Simulation summary

According to DFT (r2SCAN), Ga5P3Sb2 (R3m) (+1% biaxial strain in the (11-20) plane) has a mean atomic volume of 23.9 Å^3/atom.
According to PET-OMat-S (machine-learned potential), SrBi2S4 (strontium bismuth sulfide) (Cmcm) (remark: without LO-TO splitting) has a highest Γ-point phonon frequency of 280 cm⁻¹.
At the DFT (r2SCAN) level, SrGeNb2O8 (C2/m) (-3% equibiaxial strain in (001)) (remark: without LO-TO splitting) shows a highest Γ-point phonon frequency of 916 cm⁻¹.
According to DFT (r2SCAN), W2CrCN2 (C2) (P = 5 GPa) has a N(E) within ~0.2 eV of EF of 0.276 states/eV per atom, a spin polarisation in the vicinity of the Fermi level of 56.71 % and a maximum site-projected spin moment of 1.773 μ_B.
According to r2SCAN+rVV10, YFe2P2 (I4/mmm) (on the lattice of YRu2P2) has a N(E) within ~0.2 eV of EF of 0.433 states/eV per atom.
At the DFT (PBEsol) level, KGaSnS4 (potassium gallium tin sulfide) (I-4) shows an E_f of -0.75 eV/atom.
At the MS2 level, TiGe (titanium germanide) (P4/mmm) shows a mean atomic volume of 15.6 Å^3/atom.
According to MS0, Cu3SbTe4 (C2/m) has an E_f of 0.01 eV/atom.
At the DFT (PBEsol) level, SnGe2O6 (P-31m) (remark: without LO-TO splitting) shows a highest Γ-point phonon frequency of 718 cm⁻¹.
According to DFT (r2SCAN), Cu2ZrP2 (P-3m1) has a calculated E_gap of 0.00 eV.
According to HSE06+BSE, BaHBrCl (Pm) (P = 4 GPa) has a refractive index at 589 nm including excitonic effects of 2.003.
In the lab, unstrained ZnP2 (P41212) shows a smallest direct gap of 2.46 eV (optical spectra). According to hybrid DFT (HSE06), α-zinc diphosphide (P43212) (sheared by +4.5% between the [001] and [100] axes) has a calculated direct band gap of 2.320 eV.